First-principles data

rSCAN run on Mn2P2S3Se3 (Cm) finished: largest local spin magnetic moment μ_spin = 4.246 μB [experiment: MnPS1.5Se1.5 (alloy, layered rhombohedral, MnPSe3 type, R-3): ordered moment 4.37 μB (for Mn, 15 K, neutron magnetic PDF)]